| crystal | space group | case | lab value | theory | remark | result |
|---|---|---|---|---|---|---|
| Cu₇Ag | - | (100) slab, thickness ≈ 7 Å, Rh substituted for the outermost Ag | - | PBEsol | - | average nearest-neighbor distance 2.477 Å; thickness excluding van der Waals radii 5.631 Å; nearest-neighbour distance from a substitution site to the rest of the slab 2.538 Å |
| AgPd₅ | Cmmm, #65 | (0 1 0) face, film thickness 17.6 Å | - | r²SCAN | doubtful | electronic DOS in a window of about ±0.2 eV centered on the Fermi energy 1.343 states/eV per atom |
| NbTiHfSi₆ | Cm, #8 | neutral silicon vacancy defect (VSi) (next to 4 Hf, 4 Si and 1 Ti), 36-atom supercell, referenced to the pure elements | - | r²SCAN | - | E_form 1.56 eV |
| VZnAgO₄ | - | (100) slab, thickness ≈ 8 Å, S substituted for the outermost O | - | HSE06 | - | calculated energy band gap 2.66 eV |
| MgNaRbO₂ | - | (001) slab, film thickness ~9 Å, plane indexed on the ordered lattice | - | HSE06 | - | ionization potential 4.22 eV |
| Pd2Se3 | Cmcm | sheet, 2 layers | - | HSE06+D3 | - | average nearest-neighbor distance 2.413 Å; thickness excluding van der Waals radii 10.24 Å; mean layer spacing 6.436 Å |
| Pt₂TaS₂Se₄ | P3m1, #156 | neutral selenium vacancy defect (VSe) (site 1 of 4), 36-atom supercell, referenced to the pure elements | - | vdW-DF-cx | doubtful: it includes the strain energy of another functional's geometry | E_form 2.05 eV |
| Nb4W3 | Cm | - | - | PET-OMAD-S (machine-learned potential) | - | compression modulus 201 GPa |
| ZnAs2 | P21/c | - | formation enthalpy -73.61 kJ/mol (emf of a molten-salt cell) | SCAN+rVV10 | doubtful: it includes the strain energy of another functional's geometry | formation enthalpy -0.16 eV/atom |
| Ni₂PtSi₄ | R-3m, #166 | (11-20) face, film thickness 7.3 Å | - | HSE06 | - | calculated energy band gap 0.00 eV |
| Al₂Co₃Fe | P4/mmm, #123 | cobalt-site iridium (IrCo) (8-fold site), substitution level 1/12 | - | PBEsol | - | cell parameter a 2.842 Å; lattice parameter c 8.493 Å; doped-site bond distance d_avg, averaged over the 8 nearest neighbours 2.516 Å; relative change in volume per atom 1.838 % |
| W₈Ti | I4/mmm, #139 | (1 1 0) face, film thickness 13.4 Å | - | r²SCAN | - | surface energy γ 3.41 J/m² |
| Ga₂Se₂Te | Cc, #9 | neutral tellurium-on-gallium antisite (TeGa) (next to 3 Se and 1 Te), supercell size: 40 atoms | - | DD-RSH-CAM | - | net spin magnetisation per cell 1 Bohr magnetons; maximum spin magnetic moment on a single atom 0.272 Bohr magnetons |
| GaIn₃As₂Sb₂ | Pmm2, #25 | antimony-site bismuth (BiSb), substitution level 1/8 | - | vdW-DF2 | - | calculated E_LUMO − E_HOMO 0.000 eV |
| MgMnIn4Se8 | R3m | P substituting for Se (next to 4 In), 1 in 16 | - | HSE06 | not the ground state | net spin magnetisation per cell 9 Bohr magnetons; maximum spin magnetic moment on a single atom 4.485 Bohr magnetons |
| Ni₄Co | R-3m, #166 | - | - | PBEsol | - | volume 10.4 Å3/atom |